Calculated properties

[PBEsol] AlNbO4 (Cmmm), (010) surface, 9.7 Å film: calculated bandgap = 1.5 eV
[PBE] SrTe (strontium telluride), (001) slab, t ≈ 13 Å, outermost Sr atoms replaced with Ca: calculated bandgap = 1.9 eV
[HSE06@PBE] ordered Mg0.25Zn0.75O (Cm, #8), (010) slab, 4.9 Å thick film: calculated bandgap = 3.6 eV [experiment: Mg0.25Zn0.75O (alloy, wurtzite, P63mc): band gap = 3.8 eV (film, 300 K, optical absorption)]
[HSE06@PBE] SSb6Se4Te4 (Cm, #8): calculated bandgap = 0.4 eV
[r2SCAN+rVV10] Mg4Zn3O7 (magnesium zinc oxide) (C2/m, #12): calculated bandgap = 3.0 eV
[optB86b-vdW] Co3B (cobalt boride) (Pnma, #62), (100) slab, 7.6 Å thick film: calculated bandgap = 0.0 eV [experiment: bulk Co3B (Pnma): band gap = 0 eV (a metal, no gap)]
[PBE0@PBE] ordered Si0.5Ge0.5 (Cm, #8), (010) slab, d_slab = 7.9 Å, hydrogen termination: calculated bandgap = 2.5 eV [experiment: Si0.5Ge0.5 (alloy, amorphous): optical gap = 1.45 eV (film, hydrogenated a-Si,Ge:H, about 50 at.% Ge, glow discharge, Tauc plot)]
[HSEsol] Nb2VSnO8 (niobium vanadium tin oxide) (Imm2, #44): calculated bandgap = 0.0 eV
[MS2] AsGaInSb (P3m1, #156), (11-20) slab, 6.6 Å thick film: calculated bandgap = 0.8 eV
[r²SCAN] Zr2TiMoSi4 (Pm): calculated bandgap = 0.0 eV
[PBE] Ba4Ti3SnO12 (barium titanium tin oxide) (R3m, #160): calculated bandgap = 2.8 eV
[LDA] argutite (GeO2), (101) slab, 7.3 Å thick film: calculated bandgap = 1.8 eV [experiment: bulk GeO2 (rutile, P42/mnm): band gap = 4.68 eV (10 K, optical absorption)]